DFT results

BaCuTeF (No. 129), NSP calculation by HSE06 → calculated VBM–CBM gap 2.02 eV [lab value: BaCuTeF (P4/nmm): band gap 2.3 eV (298 K, bulk)]
Sr5Nb5O17 (No. 58) by HSE06 → V/N 13.7 Å³ per atom [lab value: volume 13.62 Å³/atom (295 K, diffraction)]
NiZn4 (No. 198), spin-orbit: if heavy by phonons alone in r2SCAN, at 300 K → phonon-limited electrical resistivity at 300 K 14.32 μΩ-cm, electron mean free path λ at 300 K (r2SCAN, with any SOC correction) 13.0 nm
Mg2In2Te5 (No. 5) by r2SCAN+rVV10 → shear modulus G 13 GPa, Young modulus 34 GPa
Zn2In2S5 (No. 186) by r2SCAN+rVV10 → V/N 21.8 Å³ per atom [lab value: Zn2In2S5 (R3m): volume 22.00 Å³/atom (diffraction)]
PbNiF6 (No. 148) by r2SCAN+U → shear modulus G 26 GPa, Young modulus 62 GPa
Mn5Ga6(42-1) slab (No. 12) by r2SCAN → specific surface energy 1.22 J m-2
NiPd6Ga2 (No. 69), double counting: fixed, kelvin: 600 by r2SCAN+DMFT at 600 K with a fixed double counting → smaller of the magnetic-ion shares of the valence and conduction band edge states in DMFT, taken as 0 when no gap exists or a wide band sets it 0.00 %
lithium calcium silicate (No. 121) by r2SCANh → ΔEf -2.93 eV/atom
GeBrF (Pnma) by r2SCAN+rVV10 → shear modulus G 12 GPa, Young modulus 28 GPa
Cs2Ga6Ge3Te14(0001) slab (No. 164) by r2SCAN+rVV10 → specific surface energy 0.29 J m-2
ZrMnSi (Pnma), (210) surface by r2SCAN+rVV10 → work function φ 4.41 eV